First-principles data

Within DFT (LDA), a (001)-oriented wolframite-type ScTaO4 surface (thickness t = 7.6 Å) is found to have a mean distance to the closest neighbouring atom of 1.915 Å, a slab thickness d between the centres of the outermost atoms of 6.697 Å and a shortest interatomic distance d_min of 1.835 Å.

Ga_{Pt} (site 1 of 2) in Mo3Mn3Pt2 in P-6m2, no. 187 (with 16.7% gallium) was studied in DFT-PBEsol, where its unit cell dimension a equals 5.434 Å, its c-axis lattice parameter equals 4.220 Å, its average nearest-neighbor distance at the 12-coordinate dopant site equals 2.700 Å and its change in average atomic volume equals -0.212 %.

Within PET-OMat-S (machine-learned potential), a (010)-oriented PtPd3Ni2Si3 surface in Amm2, no. 38 (thickness t = 5.3 Å) is found to have an E_surf of 1.75 J/m2.

In4ScAlAs4N2 in P3m1, no. 156 was studied in PET-MAD-S 1.6 (machine-learned potential), where its heat of formation equals -0.37 eV per atom.

Within HSE06@PBE, the (001) surface of MgTa2O6 in P42/mnm (13.9 Å film) is found to have a calculated minimum direct band gap of 4.734 eV. When MgTa2O6 (P42/mnm) is measured, the optical gap is 4.28 eV (at an unstated temperature, from the absorption edge in transmission, on a single crystal).

Within DFT-PBE, Zn_{Al} (next to 6 Al, 1 Cu and 4 Pt) in PtCuAl3 in P-3m1, no. 164 (site fraction 1/18) is found to have a substitution energy E_sub of 0.40 eV.

Within HSE06@PBE, a two-dimensional (2D) nanosheet of Al2SeS is found to have a CBM depth below vacuum of 3.70 eV.

CaCd3C4O12 in P-1, no. 2 was studied in MACE-MPA-0 (machine-learned potential), where its Voigt–Reuss–Hill shear modulus equals 27.14 GPa, its Young's modulus (Voigt–Reuss–Hill average) equals 73.01 GPa, its maximum phonon frequency at Γ (simulation cell) equals 1479 1/cm, its Poisson's ratio νH in the Hill approximation equals 0.345, its isotropic aggregate VP equals 5.297 km/s and its transverse wave speed cT in a polycrystalline solid equals 2.576 km/s.

GeBi2Sb2Te7 in P3m1, no. 156 was studied in HSE06@PBE, where its calculated maximum gap around the Fermi energy equals 0.467 eV and its calculated energy of the lowest unoccupied state relative to the highest occupied state equals 0.467 eV.

TiNbO4 in P-42_1m, no. 113 was studied in DFT-r2SCAN (remark: doubtful), where its D(E) averaged from about 0.4 eV below to about 0.4 eV above EF equals 0.403 states/eV per atom and its spin polarization near the Fermi level equals 70.79 %.

Within r2SCAN+SOC, a (110)-oriented OsRhAl2 surface in Fm-3m, no. 225 (thickness t = 16.9 Å) (remark: doubtful) is found to have a D(E) averaged from about 0.2 eV below to about 0.2 eV above EF of 0.400 states/eV per atom.

Within PBE+D3(BJ), Ga3AlB2P6 in Cm, no. 8 is found to have a calculated maximum gap around the Fermi energy of 0.889 eV and a calculated energy of the lowest unoccupied state relative to the highest occupied state of 0.889 eV.

Within SevenNet-l3i5 (machine-learned potential), MgZnGe2O6 in R3, no. 146 is found to have a bulk modulus of 161 GPa.

BaSrHfTiO6 in F-43m, no. 216 was studied in B3LYP, where its calculated energy band gap equals 4.29 eV.

Within PBE0@PBE, the (10-11) surface of brizziite (NaSbO3) (thickness t = 4.5 Å) is found to have a calculated energy band gap of 4.78 eV. When bulk NaSbO3 (ilmenite, R-3) is measured, the band gap is 3.6 eV.

Within HSE06@PBE, GaAs in P3m1 is found to have a calculated maximum gap around the Fermi energy of 1.303 eV and a calculated energy of the lowest unoccupied state relative to the highest occupied state of 1.303 eV. Experimentally, GaAs (F-43m) has a band gap of 1.4 eV (300 K).